Simulation summary

DFT-r2SCAN predicts that skutterudite CoSb3 (under uniaxial strain of +1% in the [111] direction) has an average volume per atom of 23 Å³ per atom. Experimentally, unstrained CoSb3 (Im-3) has a volume of 23.05 Å³/atom (diffraction).
PET-OMAD-S+D3(BJ) (machine-learned potential) gives CdNaP (P63mc, No. 186) an elastic constant C44 of 8.24 GPa and an isotropic Poisson ratio (VRH) of 0.265.